Calculated properties

triclinic NbIr4ZnB4 (P1) / r2SCAN meta-GGA / computed band gap 0.0 eV
rhombohedral YAgS2 (R-3m) / DD-r2SCANH with spin-orbit coupling / computed band gap 3.3 eV
orthorhombic LaAl3P4 (Ama2) / r2SCAN meta-GGA / computed band gap 0.7 eV
trigonal NaScMo2O8 (P-3m1) / DD-r2SCANH with spin-orbit coupling / computed band gap 6.7 eV
trigonal Au3ScCl6 (P-31c) / HSE06 hybrid DFT / computed band gap 2.6 eV
orthorhombic ZnAl2SiP4 (Pmc21), start: r²SCAN / GW (G₀W₀@r2SCAN) / computed band gap 2.6 eV
MoO3·2H2O (P21) / HSE06 hybrid DFT / computed band gap 3.5 eV
Sn2SeS (Pmc21) / HSE06 hybrid DFT / computed band gap 1.0 eV
monoclinic lead metavanadate (PbV2O6) (C2/m) / HSE06 hybrid DFT / computed band gap 2.8 eV; vs experiment: PbV2O6 (Pnma): band gap 2.6 eV
triclinic Cd6Ti6O17(TeO3) (P1) / HSE06 hybrid DFT / computed band gap 3.8 eV
triclinic Hg3PoBr4 (P1) / HSE06 hybrid DFT / computed band gap 2.3 eV
orthorhombic Cu2CdSiSe4 (Pmn21) / HSE06 with spin-orbit coupling / computed band gap 1.6 eV